Calculated properties

1. Mn₃Cu₂Cd₃ in Immm: PET-OMat-S (machine-learned potential) shear modulus (VRH average) 32.95 GPa, Young's modulus (Voigt–Reuss–Hill average) 86.70 GPa, VRH Poisson's ratio 0.316, v_L (polycrystal) 3.887 km s⁻¹, polycrystalline transverse sound velocity 2.018 km s⁻¹, elastic Debye temperature θ_D 266.1 K
2. CaPd3Si2 in P6/mmm: HSE06 near-Fermi-level density of states (DOS, window half-width ≈ 0.2 eV) 0.342 states/eV per atom
3. Pd₂Co₃Pt₂Ni in I4̄m2, +1.5% biaxial strain parallel to (100), zero out-of-plane strain: r2SCAN spin polarization around the Fermi energy -68.92 %, maximum local spin moment 2.267 μB, ⟨σ_∥⟩ (tension positive) 5.524 GPa
4. GeSi₅ in P2/c, +3% biaxial strain parallel to (001), zero out-of-plane strain: PBEsol ΔE vs. the undeformed cell 22.48 meV atom⁻¹, ⟨σ_∥⟩ (tension positive) 5.511 GPa
5. PtBiSe in Pmn2₁, under +0.75% shear between [001] and [100]: BEEF-vdW near-Fermi-level density of states (DOS, window half-width ≈ 0.2 eV) 0.554 states/eV per atom, ΔE vs. the undeformed cell 0.095 meV atom⁻¹, shear stress τ 0.149 GPa
6. Ti4CoCu3 in I4mm, +0.8% biaxial strain in the (001) plane: r2SCAN theoretical band gap E_g 0.00 eV
7. PbGe₃SSe₃ in Cm: TPSSh theoretical band gap E_g 0.51 eV
8. CrAsSiO in Pmmn, ferromagnetic alignment: PBEsol average volume per atom 16.2 Å³ per atom
9. Ruddlesden-Popper strontium orthostannate in I4/mmm, external pressure of 6 GPa: MVS theoretical direct band gap 4.889 eV; vs experimental value: Sr2SnO4 (Cmce) at ambient pressure: optical gap 4.6 eV (roughly, at an unstated temperature, by optical absorption)
10. HfRh4Zn2Si in P4/mmm: HSE06 incompressibility 215 GPa
11. ordered Ge₀.₂Sn₀.₈S₀.₄Te₀.₆ in I4/mmm: HSE06 average volume per atom 28.1 Å³ per atom
12. NbPt₄Se₈Te₂ in P3m1, external pressure of 1 GPa: LDA near-Fermi-level density of states (DOS, window half-width ≈ 0.4 eV) 0.369 states/eV per atom
13. CrSbS₂ in C2/m: LDA net magnetic moment μ 0.00 μ_B/atom
14. Ni2Ir4GaAl in P4/mmm: LDA (remark: doubtful) E_f -0.24 eV atom⁻¹
15. TaNb3As2P2 in C2, +3% biaxial strain in the (001) plane: r2SCAN average volume per atom 17.5 Å³ per atom
16. TiTaCo in Fmmm, (010) in-plane biaxial strain of +3%: rMS-RPBEl near-Fermi-level density of states (DOS, window half-width ≈ 0.2 eV) 1.143 states/eV per atom
17. YWAs₃ in P2₁/m, (001) in-plane biaxial strain of -0.5%: MVS median photon energy of the optical transitions 1.452 eV
18. Ba₆AlSbAs in P6̄: HSE06 theoretical band gap E_g 0.00 eV
19. C₁₆H₃₀Si₂ in P1̄, external pressure of 1 GPa: r2SCAN+D3(BJ) (remark: doubtful) conduction-band effective mass 5.04 m_0
20. Ta₅V₂ in R3̄m: PET-OMat-S (machine-learned potential) c44 33.19 GPa, VRH Poisson's ratio 0.417, v_L (polycrystal) 3.978 km s⁻¹, polycrystalline transverse sound velocity 1.503 km s⁻¹, elastic Debye temperature θ_D 197.5 K
21. LiMnN in Pmn2₁, with the lattice vectors of LiFeN: HSE06 net magnetic moment μ 0.33 μ_B/atom
22. TaW₃Se₈ in Pmm2: HSE06+D3(BJ) (remark: doubtful: it includes the strain energy of another functional's geometry) E_f -0.68 eV atom⁻¹
23. Hf3Sn3S2Se10 in Cm: rev-vdW-DF2 theoretical band gap E_g 0.00 eV
24. silicon carbide in P4̄m2: PBEsol average volume per atom 10.5 Å³ per atom; vs experimental value: SiC (R3m): volume 10.34 Å³/atom (diffraction)